Calculated properties

vdW-DF-cx run on rhombohedral bismuth tin telluride (Bi2SnTe4) (space group R-3m, #166) finished: density ρ = 7.48 g cm⁻³, energy relative to competing phases = 0 meV atom⁻¹; vs observed: density 7.49 g/cm³ (trigonal, calculated from lattice parameters)
r2SCAN with independent particles and HSE06's gap, where absorption reaches 1 per μm run on tetragonal ordered Mg0.5Zn0.5S (space group P-4m2, #115) finished: photon energy at α = 1 × 10⁴ cm⁻¹ = 3.78 eV
Boltzmann equation in r2SCAN+U, with Mn's mass set to 72.6 run on monoclinic nickel manganese oxide (Ni2Mn3O8) (space group C2/m, #12), temperature: 300, mass of: Mn, mass: 72.6 (remark: without scattering by spins) finished: r2SCAN+U Boltzmann-transport lattice thermal conductivity κ_lat at 300 K, averaged over x, y and z, with the mass of one element artificially changed = 28.12 W/(m·K), lattice thermal conductivity along the most conductive direction at 300 K from the Boltzmann transport equation (r2SCAN+U, atomic mass of one element changed) = 34.30 W/(m·K), κ_lat along the lowest-conductivity axis (T = 300 K, BTE, r²SCAN+U, mass of one atomic species changed) = 16.59 W/(m·K), lattice thermal conductivity anisotropy ratio κ_max/κ_min at 300 K (BTE, r2SCAN+U, one element's mass changed) = 2.07, r2SCAN+U BTE mean phonon thermal conductivity κph at 300 K with no isotope disorder and the mass of one element substituted = 28.46 W/(m·K), κL along a at 300 K (r2SCAN+U BTE, one element's mass changed) = 16.82 W/(m·K)
an optimally tuned hybrid with spin-orbit coupling run on trigonal barium magnesium chloride (BaMg2Cl6) (space group P-31m, #162) finished: calculated bandgap energy = 9.1 eV
r2SCAN meta-GGA run on monoclinic intermetallic Fe5Pd7 (space group C2/m, #12), (311) face finished: workfunction = 4.7 eV
r2SCAN meta-GGA run on tetragonal intermetallic MgZrBi (space group P4/nmm, #129) finished: width of the hyperbolic energy window = 0.00 eV, chroma C* = 3, CIE 1976 lightness (L*) = 77, a* value = -3, CIE b* = 1, lowest plasma energy Ep over electric-field directions = 4.06 eV
r2SCAN meta-GGA run on hexagonal intermetallic Pr3PdPt2Al3 (space group P-62m, #189) finished: bulk modulus = 99 GPa
r2SCAN meta-GGA run on rhombohedral CN3Zr4 (space group R-3m, #166) finished: magnetic moment = 0.0 μ_B/atom
r2SCAN meta-GGA run on hexagonal iron aluminum germanide (Fe3Al2Ge) (space group P63/mmc, #194) finished: rigidity modulus = 75 GPa, E-modulus = 192 GPa
r2SCAN+rVV10 run on orthorhombic niobium vanadium oxide (NbVO5) (space group Pnma, #62), (100) face finished: E_surf = 0.6 J/m2
r2SCAN+rVV10 run on hexagonal yttrium gallium telluride (Y10Ga3Te3) (space group P-62m, #189) (remark: the magnetic order is undecided) finished: magnetic moment = 0.0 μ_B/atom
r2SCAN+DMFT at 600 K with a fixed double counting, paramagnetic, with an assumed rate for phonons run on tetragonal intermetallic Fe8Ni (space group I4/mmm, #139) finished: DMFT-calculated specific electrical resistance at 600 K = 69 μΩ cm, DMFT Seebeck coefficient at 600 K = 0.0 μV K⁻¹
r2SCAN meta-GGA run on cubic intermetallic ScPtBi (space group F-43m, #216) finished: formation energy from the elements = -1.1 eV per atom
r2SCAN meta-GGA run on monoclinic intermetallic Sc5Al3 (space group C2/m, #12), (13-2) face finished: E_surf = 1.3 J/m2
rev-vdW-DF2 run on hexagonal intermetallic LaHg2 (space group P6/mmm, #191) finished: formation energy from the elements = -0.5 eV per atom
vdW-DF-cx run on monoclinic InSbTe4 (space group C2/m, #12) finished: mean atomic volume = 30 A^3/atom
Boltzmann equation in r2SCAN run on Y3PdO (space group Cmcm) (remark: without scattering by electrons; metallic, and in good metals electrons carry most of the heat; the lattice part leaves out scattering by electrons, so may be too high) finished: max/min LTC anisotropy at 300 K (DFT-r2SCAN + BTE) = 1.54, worst-direction phonon thermal conductivity kph at 300 K (Boltzmann transport, r2SCAN) = 1.69 W/(m·K), lattice thermal conductivity (κxx + κyy + κzz)/3 at 300 K in r2SCAN = 2.1 W/(m·K)
r2SCAN meta-GGA run on orthorhombic scandium gold oxide (Sc3AuO) (space group Imma, #74), (031) face finished: E_surf = 1.6 J/m2
r2SCAN meta-GGA run on La7Rh5 (space group Cm) finished: density ρ = 7.47 g cm⁻³, energy relative to competing phases = 58 meV atom⁻¹, cohesive energy = 5.22 eV per atom, DOS(EF) = 0.65 per eV per atom
r2SCAN meta-GGA run on half-Heusler MgCuSb (space group F-43m) finished: formation energy from the elements = -0.3 eV per atom
r2SCAN meta-GGA run on tetragonal intermetallic Fe7Ni5 (space group P4/mmm, #123), (100) face finished: E_surf = 2.5 J/m2
the Boltzmann equation for a metal (r2SCAN, scaled by Ziman's formula, with PBEsol's spin-orbit correction) run on LuNb2B4 (space group Immm) finished: phonon contribution to the resistivity at 77 K from Ziman's formula with the r2SCAN functional and any spin-orbit coupling (SOC) correction = 0.86 μΩ cm
r2SCAN meta-GGA run on orthorhombic Cl2GeS (space group Pnna, #52) finished: magnetic moment = 0.0 μ_B/atom
HSE06, on the structure from r2SCANh run on tetragonal strontium gallium tantalum oxide (Sr2GaTaO6) (space group I4/m, #87) finished: ion-clamped dielectric constant from the HSE06 hybrid functional = 3.98
r2SCAN meta-GGA run on orthorhombic intermetallic ScHf2Sn (space group Cmcm, #63) finished: density ρ = 9.28 g cm⁻³, energy relative to competing phases = -22 meV atom⁻¹, cohesive energy = 5.46 eV per atom, DOS(EF) = 0.54 per eV per atom
DFT (PBEsol) run on orthorhombic scandium titanium nitride (ScTi3N4) (space group Cmmm, #65) finished: logarithmic average phonon frequency ω_log = 35.9 meV, clean-limit London penetration depth = 40 nm, intrinsic coherence length ξ0 = 114 nm, relative spread of the superconducting gap Δk across the Fermi surface = 60 %, λ × mean-squared phonon energy = 1132 meV²
r2SCAN meta-GGA run on MoGeSi (space group P4/nmm), (001) surface finished: E_surf = 1.4 J/m2
r2SCAN meta-GGA run on CaF2-type CoSi2 finished: mean atomic volume = 13 A^3/atom; vs observed: volume 12.87 Å³/atom (diffraction)
r2SCAN+DMFT at 600 K with J = 0.95 eV and a fixed double counting, paramagnetic, with an assumed rate for phonons run on tetragonal intermetallic Fe5Pt4 (space group I4/mmm, #139), j: 0.95, double counting: fixed, bands: r2scan, kelvin: 600 finished: paramagnetic ρ_DMFT(600 K) = 89 μΩ cm, S(600 K) from paramagnetic DMFT = -5 μV K⁻¹
r2SCAN meta-GGA run on hexagonal intermetallic TbPt2Cu3 (space group P6/mmm, #191) (remark: 4f moments left out) finished: magnetic moment = 0.0 μ_B/atom
r2SCAN+rVV10 run on monoclinic gallium sulfide (Ga2S5) (space group C2/m, #12), (11-1) face (remark: perhaps lowered by a distortion) finished: E_surf = 0.2 J/m2
isotropic Eliashberg theory in r2SCAN run on cubic yttrium aluminum nitride (Y6Al2N) (space group Fm-3m, #225) finished: Tc from the isotropic Eliashberg equations using r2SCAN with any SOC correction applied = 4.5 K